orthorhombic SnSi<sub>3</sub>CGe<sub>3</sub> in Pmm2 by HSE06 => theoretical VBM–CBM gap 0.61 eV
rhombohedral gallium sulfide (GaS) in R-3m, -3% uniaxial strain along [11-20], other dimensions held by revPBE0 => theoretical VBM–CBM gap 3.12 eV [experiment: GaS (3-layer polytype, R-3m): band gap = 2.55 eV (film, room-temperature photoluminescence)]
tetragonal MoMnFeAl intermetallic in P4mm, +3.6% biaxial strain in the (100) plane by HSE06 => theoretical VBM–CBM gap 0.00 eV
hexagonal lutetium hafnium nitride (LuHfN) in P-6m2 by HSE06 => theoretical VBM–CBM gap 0.00 eV
cubic Hf<sub>2</sub>RhZn intermetallic in Fm-3m by r2SCAN => theoretical VBM–CBM gap 0.00 eV
rhombohedral lithium iron fluoride (LiFeF<sub>6</sub>) in R-3 by LDA => theoretical VBM–CBM gap 1.31 eV
La2O2Se in I4/mmm, +1% biaxial strain in the (001) plane by DD-RSH-CAM => theoretical VBM–CBM gap 3.80 eV
rhombohedral Na<sub>3</sub>AuC<sub>4</sub>N<sub>4</sub> in R3c by r²SCAN0 => theoretical VBM–CBM gap 6.55 eV
tetragonal copper magnesium aluminum telluride (CuMg<sub>2</sub>AlTe<sub>4</sub>) in I-42m by DD-RSH-CAM => theoretical VBM–CBM gap 2.88 eV
Mg2Sc2MoWO8 in C2/m, at 10 GPa by HSE06 (remark: not the ground state) => theoretical VBM–CBM gap 1.50 eV
monoclinic Tl<sub>2</sub>ZrCl<sub>4</sub>I<sub>2</sub> in C2/m by HSE06 => theoretical VBM–CBM gap 3.35 eV
trigonal MnIr<sub>3</sub>Al<sub>2</sub> intermetallic in P-3m1 by r²SCAN+rVV10 => theoretical VBM–CBM gap 0.00 eV
monoclinic In<sub>4</sub>AlGaP<sub>2</sub>As<sub>4</sub> in Cm by r²SCAN0 => theoretical VBM–CBM gap 1.71 eV
rhombohedral ScSnSbTe<sub>4</sub> in R3m, -2% uniaxial strain along [0001] by optB88-vdW => theoretical VBM–CBM gap 0.39 eV
trigonal Hg<sub>4</sub>SiGe<sub>3</sub>Te<sub>4</sub> in P3m1 by HSE06 => theoretical VBM–CBM gap 0.00 eV
LuOBr in P4/nmm, on the lattice of LaOBr by HSE06 => theoretical VBM–CBM gap 4.43 eV